Simulation summary

formula  symmetry  functional  remark  result  experiment
cubic HHfN  F-43m  r²SCAN  without LO-TO splitting  highest Γ-point phonon frequency 1205 cm^-1  -
rhombohedral ordered Ge0.25Si0.75  R-3m  r²SCANh  -  atomic volume 20.6 Å3/atom  -
FeB-type GeZr  -  r²SCAN+SOC  -  calculated energy band gap 0.00 eV  band gap = 0 eV (metallic, no gap)
rhombohedral ordered In0.2Al0.8P  R3m  r²SCAN+D4  -  electron effective mass 0.34 m_e  -
cubic Ta-Ru-Co-Cu compound TaRuCoCu  F-43m  PET-OMat-S (machine-learned potential)  -  lowest Γ-point phonon frequency excluding acoustic modes (imaginary reported as negative) 150.2 cm^-1  -
LiNbOsPb  F-43m  LDA  -  K_0 178 GPa  -
rhombohedral Ba2BiO6Sb  R-3  MACE-MPA-0 (machine-learned potential)  -  atomic volume 16.3 Å3/atom  volume = 15.66 Å³/atom (diffraction)
AlInWO6  P312  LDA  -  K_0 245 GPa  -
cubic Nb-Mo-Pt compound Nb2MoPt  Fm-3m  TM  -  atomic volume 16.5 Å3/atom  -
monoclinic Mg2BeO3 (magnesium beryllium oxide)  Cc  PBEsol  -  lowest Γ-point phonon frequency excluding acoustic modes (imaginary reported as negative) 149.4 cm^-1  -
monoclinic WMoN (tungsten molybdenum nitride)  C2/m  HSE06  -  density of states within about 0.2 eV of the Fermi energy 0.402 states/eV per atom  -
trigonal Mg3Mn2HgTe6 (magnesium manganese mercury telluride)  P3m1  HSE06  not the ground state  lowest Γ-point phonon frequency excluding acoustic modes (imaginary reported as negative) 18.87 cm^-1  -